PET-MAD-S 1.6+D3(BJ) (machine-learned potential) predicts that Hg3Zn3Se4Te2 (Cm, no. 8) (under biaxial strain of +0.8% in the (100) plane) has a strain energy per atom of 0.684 meV per atom and a mean in-plane stress σ∥ (positive = tensile) of 0.510 GPa.
PET-OMat-S (machine-learned potential) predicts that IrCo2Ni8 (C2/m, no. 12) (uniaxial strain ε = -2% along [010]) has a strain energy per atom of 2.098 meV per atom and an axial stress under uniaxial loading (tensile positive) of -2.916 GPa.
DFT (r2SCAN) predicts that SnAsO4 (I-4m2, no. 119) has a D(E) averaged from about 0.2 eV below to about 0.2 eV above EF of 0.132 states/eV per atom.
hybrid DFT (HSE06) predicts that VPt2S6 (R-3, no. 148) (ferromagnetic) (remark: doubtful: the run may have ended in a false, metastable or unconverged electronic or spin state) has a calculated electronic band gap of 0.0 eV.
HSE06+D3 gives WCl6 (R-3) (+2.25% shear strain between [1-100] and [11-20]) a calculated direct gap Eg,dir of 2.853 eV, a strain energy per atom of 0.139 meV per atom and a shear stress of 0.071 GPa.
SOGGA gives GeNbF6 (Fm-3m, no. 225) (remark: doubtful: the average over energy may be far from the value at the Fermi level itself, and can even change the other way) a D(E) averaged from about 0.2 eV below to about 0.2 eV above EF of 1.736 states/eV per atom.
GLLB-SC predicts that chalcopyrite CuBSe2 (I-42d) (-0.5% biaxial strain in the (100) plane) has a calculated direct gap Eg,dir of 2.639 eV.
DFT (r2SCAN) gives YAu2Ga2 (P4/nmm, no. 129) (remark: doubtful: it includes the strain energy of another functional's geometry) a formation energy of -0.7 eV per atom.
r2SCAN+rVV10 gives RhAu8 (I4/mmm, no. 139) (uniaxial strain ε = +3% along [001]) a D(E) averaged from about 0.2 eV below to about 0.2 eV above EF of 0.428 states/eV per atom.
SevenNet-0 (machine-learned potential) gives TlCrF6 (R-3, no. 148) a cell volume per atom of 16 Å³ per atom.
DFT (LDA) predicts that C6H8N2 (P21/c, no. 14) (P = 4.5 GPa) has a calculated electronic band gap of 2.0 eV.
hybrid DFT (HSE06) gives NaAgC2N2 (R-3m) a calculated electronic band gap of 3.6 eV.
MACE-MPA-0 (machine-learned potential) predicts that InGa3BP5 (R3m, no. 160) (under biaxial strain of -2.25% in the (11-20) plane) has a strain energy per atom of 9.603 meV per atom and a mean in-plane stress σ∥ (positive = tensile) of -3.427 GPa.
DFT (r2SCAN) gives Sr2AuZn (P21/m, no. 11) (under biaxial strain of -1.5% in the (001) plane) a cell volume per atom of 30 Å³ per atom.
Experimentally, unstrained PdSe2 (Pbca) has a volume of 21.20 Å³/atom (diffraction). r2SCAN+rVV10 gives palladium diselenide (P21/c, no. 14) (under biaxial strain of -1% in the (010) plane) a cell volume per atom of 22 Å³ per atom.
DFT-PBEsol predicts that Ru3Pd3Al5Ga (Cmm2, no. 35) has a cell volume per atom of 14 Å³ per atom.
EAM (force field) gives TaW7 (P4/mmm, no. 123) a c44 of 150.2 GPa, a ν (Hill average) of 0.288, a longitudinal wave velocity of the polycrystalline aggregate of 5.068 km s⁻¹, a polycrystalline transverse sound velocity of 2.763 km s⁻¹ and a Debye temperature (elastic) of 363.7 K.
OFR2 predicts that Li5PO (P4/mmm, no. 123) has a CBM effective mass of 0.48 mₑ.
DFT-PBEsol predicts that spinel nickel germanate (P = 5 GPa) has a net spin moment of 0.6 μ_B/atom.
PET-OMat-S (machine-learned potential) predicts that Cd2Hg2SSe2Te (Amm2) has a cell volume per atom of 31 Å³ per atom.
QSGW predicts that Al2Hf2O7 (C2/m, no. 12) has a calculated electronic band gap of 6.6 eV.
Experimentally, Ni3Al (Pm-3m) has a Debye temperature of 391 K (calorimetric, specific heat). DFT (r2SCAN) gives L12 trinickel aluminide a Debye temperature (elastic) of 538.5 K.
PET-OMat-S (machine-learned potential) gives Ag2FeCuP2O8 (P-4, no. 81) (lattice parameters set to Ag2FeCuAs2O8 values) (remark: doubtful: it relaxed to a cell whose proportions differ from the given one's by over 8%) a G_VRH of 19.83 GPa, a Young's modulus E in the Hill approximation of 50.96 GPa, a c11 of 101.2 GPa, a c12 of 36.01 GPa, a c13 of 31.53 GPa and a c33 of 30.98 GPa.
DFT-PBEsol predicts that RbGaHf2O6 (P4/mmm, no. 123) (+4.5% biaxial (110) strain at constant perpendicular cell length) has a calculated direct gap Eg,dir of 1.680 eV.
MACE-MPA-0 (machine-learned potential) predicts that Hf2Ni2Zn3 (C2/m, no. 12) has a formation energy of -0.4 eV per atom.
DFT-PBEsol predicts that Cs2NaLi2Br5 (C2/m, no. 12) has a lattice parameter a of 15.51 Å, a cell parameter along the b axis of 4.424 Å, a lattice constant c of 10.25 Å, a density ρ of 3.689 g/cm^3 and a mean NN distance of 2.778 Å.
PET-OMat-S (machine-learned potential) gives CsSrBi (P4/nmm, no. 129) a G_VRH of 6.38 GPa, a Young's modulus E in the Hill approximation of 16.41 GPa, a c11 of 24.82 GPa, a c12 of 4.36 GPa, a c13 of 8.78 GPa and a c33 of 21.26 GPa.
When unstrained TaGe2 (P6222) is measured, the volume is 15.79 Å³/atom (diffraction). DFT-PBEsol predicts that tantalum digermanide (Pnma, no. 62) (uniaxial strain ε = +1.5% along [100]) has a cell volume per atom of 17 Å³ per atom.
r2SCAN+rVV10 gives SnCd7Se4Te4 (Pm) a mean Cd-site bond distance (CN = 3) of 2.874 Å.
Measurements on La2O3 (C-form, Ia-3) find an optical gap of 5.6 eV (film, onset of strong absorption, UV absorption edge). PBE0@PBE predicts that hexagonal lanthanum oxide (under biaxial strain of +2% in the (11-20) plane) has a calculated direct gap Eg,dir of 6.555 eV.
DFT-PBEsol predicts that ordered Mg0.5Hg0.5S (C2/c, no. 15) has a density ρ of 5.653 g/cm^3, a mean NN distance of 2.398 Å, a lattice parameter a of 6.642 Å, a cell parameter along the b axis of 3.948 Å, a lattice constant c of 12.96 Å and a β (conventional cell) of 92.25 degrees.
DFT (r2SCAN) predicts that CeAgAuGa2 (P4/nmm, no. 129) has a D(E) averaged from about 0.2 eV below to about 0.2 eV above EF of 0.635 states/eV per atom, a degree of spin polarisation around EF of 19.39 % and a highest spin moment of any atom of 0.987 Bohr magnetons.